Computed values

At the PET-MAD-S 1.6+D3(BJ) (machine-learned potential) level, Ge2Hf3SiN8 (space group Pm) shows a formation energy of -1.07 eV per atom.
At the PBE level, CdZnSnO4 (space group Pmc21) shows a formation energy of -1.35 eV per atom.
According to SevenNet-0+D3(BJ) (machine-learned potential), Sb4Se3SI4 (space group Pm) has a formation energy of -0.51 eV per atom.
At the r²SCAN level, C14 ZrMn2 (remark: doubtful: it includes the strain energy of another functional's geometry) shows a formation energy of 0.03 eV per atom. When ZrMn2 (P63/mmc) is measured, the formation enthalpy is -66.6 kJ/mol (high-temperature drop calorimetry).